DFT results

B2 CoGa
functional: LAK
N(E) within ~0.2 eV of EF: 0.494 states/eV per atom
average electron speed at the Fermi level: 2.585 10⁵ m/s

C54 Si₂Ti [Fddd], ε_[010] = +0.75%, uniaxial
functional: PBEsol
N(E) within ~0.2 eV of EF: 0.364 states/eV per atom
direction-averaged Drude plasma frequency: 5.153 eV
direction-averaged ρλ: 12.08 10⁻¹⁶ Ω m²
strain energy per atom: 0.772 meV atom⁻¹
tension-positive uniaxial stress: 2.425 GPa
experimental value: unstrained Si2Ti (Fddd): plasma energy 4.2 eV (optical)

HfNb2N3 [I4/mmm], on the lattice of HfZr2N3
functional: r2SCAN
N(E) within ~0.2 eV of EF: 0.355 states/eV per atom
direction-averaged Drude plasma frequency: 7.086 eV
ħω_p,ab: 8.630 eV
ħω_p,c: 1.283 eV
direction-averaged ρλ: 8.474 10⁻¹⁶ Ω m²
basal-plane resistivity scaling figure of merit (ρ0λ): 5.718 10⁻¹⁶ Ω m²

rocksalt LaP, at a pressure of 4 GPa
functional: LDA
remark: doubtful
N(E) within ~0.2 eV of EF: 0.131 states/eV per atom

Ca₂N [R3̄m], (0001) in-plane biaxial strain of +1.5%, no out-of-plane cell relaxation
functional: PBE+D3(BJ)
N(E) within ~0.2 eV of EF: 0.309 states/eV per atom
average electron speed at the Fermi level: 4.509 10⁵ m/s

Cu₂La [P6/mmm], at a pressure of 10 GPa
functional: PBEsol
N(E) within ~0.2 eV of EF: 0.622 states/eV per atom
average electron speed at the Fermi level: 5.143 10⁵ m/s
direction-averaged Drude plasma frequency: 5.413 eV
ħω_p,ab: 5.713 eV
ħω_p,c: 4.756 eV
direction-averaged ρλ: 10.17 10⁻¹⁶ Ω m²

cubic O₃Re, ε_[110] = -0.75%, uniaxial
functional: PBEsol
remark: doubtful
N(E) within ~0.2 eV of EF: 0.216 states/eV per atom

AlB2-type MgB2 [P6/mmm], -1.6% uniaxial strain along [0001]
functional: PBE
N(E) within ~0.2 eV of EF: 0.232 states/eV per atom
average electron speed at the Fermi level: 8.420 10⁵ m/s
direction-averaged Drude plasma frequency: 7.086 eV
ħω_p,ab: 7.080 eV
ħω_p,c: 7.098 eV
direction-averaged ρλ: 9.066 10⁻¹⁶ Ω m²
experimental value: MgB2 (P6/mmm): plasma energy 6.3 eV (roughly, along c, from the spectral weight below 1.7 eV, at room temperature, by ellipsometry and reflectivity, on a single crystal); unstrained MgB2 (P6/mmm): plasma energy 6.3 eV (in the basal plane, 295 K, ellipsometry and reflectivity)

hcp Cd
functional: MS2
N(E) within ~0.2 eV of EF: 0.214 states/eV per atom
average electron speed at the Fermi level: 14.53 10⁵ m/s

L12 Ag₃Mg
functional: PBEsol
remark: doubtful
N(E) within ~0.2 eV of EF: 0.279 states/eV per atom

Al₂RhTa [P4/mmm]
functional: RPBE
N(E) within ~0.2 eV of EF: 0.536 states/eV per atom
average electron speed at the Fermi level: 4.869 10⁵ m/s

AlBaSi [P6̄m2], at the lattice parameters of BaAlGe
functional: PBE+D3(BJ)
N(E) within ~0.2 eV of EF: 0.466 states/eV per atom
average electron speed at the Fermi level: 4.951 10⁵ m/s
G_VRH: 37.20 GPa
Young's modulus E in the Hill approximation: 86.70 GPa
c11: 106.9 GPa
c12: 23.25 GPa

BaCd [Pm3̄m]
functional: PBE
N(E) within ~0.2 eV of EF: 0.736 states/eV per atom
average electron speed at the Fermi level: 6.111 10⁵ m/s

Mo [Im3̄m], [110]–[001] shear strain: +4.5%
functional: PW91
N(E) within ~0.2 eV of EF: 0.619 states/eV per atom
average electron speed at the Fermi level: 8.139 10⁵ m/s
direction-averaged Drude plasma frequency: 8.931 eV
direction-averaged ρλ: 5.729 10⁻¹⁶ Ω m²
experimental value: Mo (Im-3m): product of resistivity and mean free path 6.2 10⁻¹⁶ Ω m² (film, 295 K, by Fuchs' model, Fuchs-Sondheimer fit of resistivity against thickness); unstrained Mo (Im-3m): plasma energy 7.2 eV (295 K, Drude fit)

Si₂Y [I4/mmm]
functional: r2SCAN+rVV10
N(E) within ~0.2 eV of EF: 0.316 states/eV per atom
average electron speed at the Fermi level: 8.441 10⁵ m/s

Cu₂Pt [P3̄m1]
functional: optB88-vdW
N(E) within ~0.2 eV of EF: 0.354 states/eV per atom
average electron speed at the Fermi level: 8.435 10⁵ m/s
direction-averaged Drude plasma frequency: 7.148 eV
ħω_p,ab: 7.632 eV
ħω_p,c: 6.066 eV
direction-averaged ρλ: 8.340 10⁻¹⁶ Ω m²